Si substituting for Al in ScZnAlO4 (R3m) (1 in 4) was studied in GGA-PBEsol, where its substitutional energy equals 3.0 eV.
WMoSe3Te (Pmc21, #26) was studied in PET-MAD-S 1.6+D3(BJ) (machine-learned potential), where its E_f equals -0.5 eV per atom.
A (001) film of LiAg (about 9 Å thick, with Pd for the outermost Ag) was studied in GGA-PBE, where its mean NN distance equals 2.716 angstrom, its thickness between the outermost atoms equals 7.728 angstrom and its nearest-neighbour distance from a substitution site to the rest of the slab equals 2.659 angstrom.
Within WC, the (001) surface plane of monteponite (cadmium(II) oxide) (film thickness 14.1 Å) is found to have an electronic DOS in a window of about ±0.2 eV centered on the Fermi energy of 0.203 states/eV per atom.
Hf_Sb (site 2 of 4) in Sb4S3Te3 (P1, #1) (1 of 12 replaced) was studied in GGA-PBEsol, where its length of lattice vector a equals 4.107 angstrom, its b lattice parameter equals 6.946 angstrom, its c equals 10.21 angstrom, its average nearest-neighbor distance at the 6-coordinate dopant site equals 2.717 angstrom and its ΔV_atom/V_atom equals 0.995 %.
Within SCAN, Sc2O3 (scandium(III) oxide) (R-3, #148) (remark: doubtful: it includes the strain energy of another functional's geometry) is found to have an E_f of -3.8 eV per atom. In the lab, Sc2O3 (Ia-3) shows a formation enthalpy of -1908 kJ/mol (298 K, Kubaschewski thermochemical tables).
Within GGA-PBEsol, neutral V_Ge in WGeSi (I4mm, #107) (periodic cell with 27 atoms) is found to have an average displacement of first-nearest-neighbor atoms away from the defect site of -0.036 angstrom and a largest host-atom relaxation distance of 0.219 angstrom.
Within HSE, the (100) surface plane of PbSnSe2 (P4/nmm, #129) (film thickness 4.3 Å) is found to have a CBM depth below vacuum of 3.3 eV.